First-principles data

compound  space group  case  theory  remark  result  experiment
IrCo  R-3m  -  vdW-DF-cx  not the ground state  density of states within about 0.2 eV of the Fermi energy 1.385 states/eV per atom; mean Fermi speed 4.024 10⁵ m/s; spin polarization near the Fermi level -4.10 %; maximum local spin moment 1.201 Bohr magnetons  -
In3GaN3As  Pm, No. 6  uniaxially strained by -2.4% along [100]  DFT-PBEsol  -  density of states within about 0.2 eV of the Fermi energy 0.114 states/eV per atom; strain energy Es 5.401 meV per atom; σ (uniaxial, tension positive) -4.090 GPa  -
WMoO6  P4/mmm  at 10 GPa  DFT-PBE  -  density of states within about 0.2 eV of the Fermi energy 0.057 states/eV per atom  -
delta′-NbN  -  -  DFT-PBEsol  -  density of states within about 0.2 eV of the Fermi energy 0.208 states/eV per atom; mean Fermi speed 4.581 10⁵ m/s; Drude plasma energy ħω_p averaged over directions 3.388 eV; in-plane Drude plasma frequency 3.180 eV; c-axis Drude plasma frequency 3.768 eV; direction-averaged ρλ 21.18 10⁻¹⁶ Ω m²  NbN (Fm-3m): plasma energy = 7.17 eV (film, 295 K, Drude-Lorentz fit to published optical spectra), plasma energy = 8.89 eV (film, Drude-Lorentz fit to a published dielectric function)
WAg  Cmmm  -  DFT (LDA)  doubtful  density of states within about 0.2 eV of the Fermi energy 0.629 states/eV per atom; mean Fermi speed 5.817 10⁵ m/s  -
HfZrTaN3  P3m1, No. 156  -  DFT-PBE  -  density of states within about 0.2 eV of the Fermi energy 0.334 states/eV per atom  -
Cu5Co3  P-6m2, No. 187  under 12 GPa pressure  DFT-PBE  -  density of states within about 0.2 eV of the Fermi energy 1.124 states/eV per atom; spin polarization near the Fermi level -73.26 %; maximum local spin moment 1.570 Bohr magnetons  -
rock-salt ErSb  -  biaxially strained by +2% in the (111) plane  DFT (LDA)  -  density of states within about 0.2 eV of the Fermi energy 8.427 states/eV per atom; mean Fermi speed 0.428 10⁵ m/s; spin polarization near the Fermi level -94.41 %; maximum local spin moment 2.510 Bohr magnetons  unstrained ErSb (Fm-3m): ordered moment = 7 μB (for Er)
P  Cmce, No. 64  -  DFT (LDA)  -  density of states within about 0.2 eV of the Fermi energy 0.058 states/eV per atom  -
HfNbN2  P4/mmm  -  PW91  -  density of states within about 0.2 eV of the Fermi energy 0.427 states/eV per atom; mean Fermi speed 8.570 10⁵ m/s  -
Zr3WN4  P-6m2, No. 187  -  DFT-r2SCAN  -  density of states within about 0.2 eV of the Fermi energy 0.350 states/eV per atom  -
ZnSnN2  P-6m2, No. 187  -  r2SCAN+D3(BJ)  -  density of states within about 0.2 eV of the Fermi energy 0.237 states/eV per atom  -
Mn3FeP4  Pm, No. 6  biaxially strained by +1.5% in the (010) plane  DFT-PBE  -  density of states within about 0.2 eV of the Fermi energy 0.628 states/eV per atom; spin polarization near the Fermi level -51.72 %; maximum local spin moment 1.581 Bohr magnetons; strain energy Es 4.739 meV per atom; avg. in-plane stress (+ = tension) 4.230 GPa  -
PdRu3  Pm-3m, No. 221  -  PBE+D3(BJ)  -  density of states within about 0.2 eV of the Fermi energy 1.187 states/eV per atom; mean Fermi speed 5.106 10⁵ m/s; VRH shear modulus G 173.8 GPa; E_VRH 436.1 GPa; elastic stiffness constant C11 471.6 GPa; elastic stiffness constant C12 208.1 GPa  -
Fe2Ni  I4/mmm, No. 139  -  DFT-PBEsol  -  density of states within about 0.2 eV of the Fermi energy 0.795 states/eV per atom; mean Fermi speed 3.576 10⁵ m/s; spin polarization near the Fermi level -12.47 %; maximum local spin moment 2.374 Bohr magnetons  -
TaWS4  P-6m2, No. 187  -  PW91  -  density of states within about 0.2 eV of the Fermi energy 0.384 states/eV per atom  -
TaWMo  Fmm2, No. 42  +3% equibiaxial strain in (001), other strain components zero  DFT-PBE  -  density of states within about 0.2 eV of the Fermi energy 0.529 states/eV per atom; mean Fermi speed 6.763 10⁵ m/s; strain energy Es 48.12 meV per atom; avg. in-plane stress (+ = tension) 14.53 GPa  -
Os2FeSn  Fm-3m, No. 225  -  DFT-PBEsol  -  density of states within about 0.2 eV of the Fermi energy 0.852 states/eV per atom; mean Fermi speed 3.133 10⁵ m/s; spin polarization near the Fermi level 30.70 %; maximum local spin moment 3.066 Bohr magnetons  -
WPdGe2  P2_1, No. 4  -  DFT (LDA)  -  density of states within about 0.2 eV of the Fermi energy 0.310 states/eV per atom  -
HfVN2  P-6m2, No. 187  cell parameters taken from HfNbN2  SCAN  -  density of states within about 0.2 eV of the Fermi energy 0.459 states/eV per atom; mean Fermi speed 3.070 10⁵ m/s  -
PtCu2  P-3m1, No. 164  -  DFT-PBEsol  -  density of states within about 0.2 eV of the Fermi energy 0.339 states/eV per atom; mean Fermi speed 8.595 10⁵ m/s  -
PtSn4  Ccce, No. 68  -  DFT-r2SCAN  -  density of states within about 0.2 eV of the Fermi energy 0.300 states/eV per atom  -
Zr2VSe6  -  two-dimensional (2D) nanosheet  DFT-PBE  -  density of states within about 0.2 eV of the Fermi energy 0.557 states/eV per atom; spin polarization near the Fermi level 84.74 %; maximum local spin moment 1.182 Bohr magnetons  -
Au  Fm-3m  -  DFT-r2SCAN  -  density of states within about 0.2 eV of the Fermi energy 0.273 states/eV per atom; mean Fermi speed 14.22 10⁵ m/s  -
WC-type MoC  -  under 3 GPa pressure  DFT (LDA)  -  density of states within about 0.2 eV of the Fermi energy 0.207 states/eV per atom; mean Fermi speed 5.802 10⁵ m/s  -
Zn2Sn2C3  R3m, No. 160  -  DFT-PBE  -  density of states within about 0.2 eV of the Fermi energy 0.151 states/eV per atom  -
WMoN2  Pmm2  -  LDA (VWN)  -  density of states within about 0.2 eV of the Fermi energy 0.512 states/eV per atom; mean Fermi speed 5.590 10⁵ m/s  -
face-centered cubic Pt  -  -  DFT (LDA)  -  density of states within about 0.2 eV of the Fermi energy 1.710 states/eV per atom; mean Fermi speed 4.515 10⁵ m/s; VRH shear modulus G 72.55 GPa; E_VRH 202.0 GPa; elastic stiffness constant C11 388.3 GPa; elastic stiffness constant C12 274.4 GPa  shear modulus = 61 GPa (fcc), Young's modulus = 168 GPa (fcc), C11 = 346.7 GPa (fcc, 298 K), C12 = 250.7 GPa (single crystal, 300 K)
Ga2NP  P-3m1, No. 164  under 4.5 GPa pressure  rVV10  -  density of states within about 0.2 eV of the Fermi energy 0.266 states/eV per atom  -
HfTa4C5  C2/m, No. 12  shear strain of +1.5% between the [010] and [001] directions  DFT-PBEsol  -  density of states within about 0.2 eV of the Fermi energy 0.276 states/eV per atom; strain energy Es 2.119 meV per atom; shear stress τ 4.026 GPa  -
Hf2Ti2VN5  C2/m, No. 12  +2% equibiaxial strain in (001), other strain components zero  DFT-r2SCAN  -  density of states within about 0.2 eV of the Fermi energy 0.354 states/eV per atom; strain energy Es 16.48 meV per atom; avg. in-plane stress (+ = tension) 12.53 GPa  -
TiCo  Pm-3m, No. 221  under 12 GPa pressure  RPBE  -  density of states within about 0.2 eV of the Fermi energy 0.895 states/eV per atom; mean Fermi speed 3.530 10⁵ m/s; spin polarization near the Fermi level 38.33 %  -